Q: What does DFT (r2SCAN) give for RbNaMg2F6 in Pmm2?
A: The magnetic moment per atom is 0.00 μ_B/atom.

Q: What does DFT (r2SCAN) give for DyGaO3 in P63cm?
A: The density ρ is 7.59 g/cm3 and the formation energy ΔEcp relative to the most competing phases is 39 meV/atom.

Q: What does hybrid DFT (HSE06) give for Pb5I2F8 in R3m?
A: The calculated smallest direct gap is 4.27 eV.

Q: What does an optimally tuned hybrid (PBE-based) give for Ta2O3Cl4 in Pnma?
A: The tuned fraction of short-range exact exchange is 45.6 % and the quadratic spread of the Wannier function used to tune the functional is 1.31 Å².

Q: What does DFT (r2SCAN) give for NaNbO3 in Fd-3m?
A: The ΔHf is -2.62 eV atom⁻¹.
In experiments on NaNbO3 (Pbcm), the formation enthalpy is -1315.9 kJ/mol (298 K).

Task: estimate the DFT (r2SCAN) result for MgAl2Si2 in I-42d.
Answer: average volume per atom 20.8 Å³/atom

Q: What does r²SCAN+rVV10 with independent particles and r²SCAN+rVV10's gap give for Na4CaP2 in R-3m?
A: The high-frequency dielectric constant ε∞ in the independent-particle approximation is 7.11 and the polarization anisotropy of the absorption onset is 0.14 eV.

Task: estimate the r²SCAN+rVV10 result for K2PtBr4 in P4/mmm.
Answer: ΔHf -1.27 eV atom⁻¹
In experiments on K2PtBr4 (P4/mmm), the formation enthalpy is -915.2 kJ/mol (298.15 K, National Bureau of Standards selected thermochemical value).